Simulation summary

Rb2NaCaF6 [Fm-3m] by SCAN+rVV10 (remark: doubtful: a missing or small moment may come from starting with too little spin, or none) => electronic density of states near the Fermi level (within about 0.2 eV) 1.983 states/eV per atom
LuIr [P63/mmc] by HISS (remark: doubtful: it relaxed to a cell whose proportions differ from the given one's by over 8%) => mean atomic volume 21.3 Å^3/atom; vs experiment: LuIr (Pm-3m): volume 18.50 Å³/atom (diffraction)
Rh2FeGa [P4/mmm] by HSE06 => theoretical energy gap 0.00 eV
MgIn2SnAs4 [I-42m], (001) biaxial strain, ε = +1% by PBEsol => energy relative to the unstrained structure 1.128 meV atom⁻¹, mean in-plane normal stress in the tension-positive convention 0.638 GPa